crystal & space group & system & method & remark & result & measured \\
\hline
Li4CuSeO6 & C2/m & - & DFT-r2SCAN & - & volume 8.6 Å³/atom & - \\
La2FeMoO8 & I-4 & - & r2SCAN+U & - & volume 13.8 Å³/atom & - \\
Rb2LuInBr6 & Pc & - & DFT-HSE06 & - & theoretical least direct gap 4.41 eV & - \\
NiAs-type titanium monoarsenide & - & - & DFT-PBE & - & theoretical band gap 0.00 eV & - \\
iron cobaltite & Fd-3m & - & DFT-r2SCAN & - & formation energy -1.40 eV/atom & - \\
Rb2LiAlF6 & R-3m & spin polarization neglected & DFT-PBE & - & volume 14.4 Å³/atom & - \\
Rb2(N3)I & P4/mbm & - & r2SCAN+rVV10 & - & density 3.68 g/cm³; energy above competing phases -12 meV/atom; cohesive energy 3.66 eV/atom & - \\
KMgAl2P3 & Ama2 & - & DFT-r2SCAN & - & net magnetic moment 0.00 μB/atom & - \\
Ba4CuO5 & Cmcm & - & r2SCAN+rVV10 & - & theoretical band gap 1.03 eV & - \\
GeNb3S6 & P63/mcm & - & DFT-PBE & - & net magnetic moment 0.00 μB/atom & - \\
YAlGe & Cmcm & - & DFT-r2SCAN & - & volume 20.3 Å³/atom & volume 20.31 Å³/atom (diffraction) \\
Zr5Os4Cu & P4/nmm & - & DFT-r2SCAN & - & volume 17.5 Å³/atom & - \\
anhydrous magnesium perchlorate & P21/c & - & DFT-PBEsol & - & share of the other modes' expansion at 300 K that stiffening modes cancel, by PBEsol 0.0 % & - \\
Sc6Be16Ge7 & Fm-3m & - & DFT-r2SCAN & - & formation energy -0.06 eV/atom & - \\
calcium metavanadate & C2/m & - & DFT-r2SCAN & - & formation energy -2.81 eV/atom & formation enthalpy -2330 kJ/mol (298 K) \\
B20 PdAl (100) surface & - & - & RPBE & on (100), nearest to Pd & barrier to splitting gaseous H2 in RPBE 0.53 eV; transition-state energy for splitting H2 in RPBE 0.53 eV; energy of H2's fragments side by side in RPBE 0.18 eV & - \\
Cs2CdTiTe4 & I-42m & - & DFT-r2SCAN & - & formation energy -0.97 eV/atom & - \\
Na3ScBr6 & P21/c & - & r2SCAN+rVV10 & - & net magnetic moment 0.00 μB/atom & - \\
Ni2FeAl & I4/mmm & - & DFT-r2SCAN & - & density 7.16 g/cm³; energy above competing phases 48 meV/atom; cohesive energy 4.74 eV/atom; states at Fermi level 1.02 per eV per atom & - \\
A15 Mo3Sn & Pm-3n & - & DFT-PBE & - & bulk modulus 216 GPa & - \\
Sr2Sb3 & I4/mmm & - & DFT-r2SCAN & - & formation energy -0.85 eV/atom & - \\
ordered TiTa0.5Nb0.5 & Fm-3m & - & DFT-PBE & - & formation energy 0.10 eV/atom & - \\
NaMnGa2As & P4/nmm & - & DFT-r2SCAN & - & volume 19.8 Å³/atom & - \\
RhAsSe3 & R-3 & - & DFT-HSE06 & - & theoretical least direct gap 0.29 eV & - \\